AlTaO4 (aluminum tantalate) in C2/m, No. 12
functional: DFT-PBE
remark: doubtful: it includes the strain energy of another functional's geometry
formation energy per atom: -2.89 eV atom⁻¹

Bi4PO4I in C2/m, No. 12, +2% (010) biaxial strain
functional: DFT-PBEsol
lattice parameter a: 12.95 Å
length of lattice vector b: 3.812 Å
c: 8.316 Å
D_calc: 8.869 g/cm³
avg. NN distance r_NN: 2.413 Å
shortest Bi–X distance (X in the first shell): 2.208 Å

Hf2ZrGeO8 in P-42m, No. 111
functional: DFT-PBE
D_calc: 8.247 g/cm³
avg. NN distance r_NN: 1.971 Å
lattice parameter a: 5.071 Å
c: 5.081 Å
⟨d_NN⟩ (Ge site, 4-fold coordination): 1.806 Å

Hf2ZrS5Te in P3m1, No. 156
functional: PBE+D3(BJ)
DOS near E_F (about ±0.2 eV): 0.164 states/eV per atom

Ni3Cu3Sn2 in Pmm2, at 6 GPa
functional: SCAN
DOS near E_F (about ±0.2 eV): 0.496 states/eV per atom

Pd8PI in P-4
functional: DFT-PBE
lattice parameter a: 5.305 Å
c: 5.889 Å
D_calc: 10.11 g/cm³
avg. NN distance r_NN: 2.409 Å

KF (potassium fluoride) in Fm-3m, No. 225
functional: revPBE+D3(BJ)
V/N: 19.3 A^3/atom
experimental value: volume 19.11 Å³/atom (diffraction)

Co4HfZrSi4 in C2/m, No. 12, +2% (010) biaxial strain
functional: WC
theoretical band gap: 0.00 eV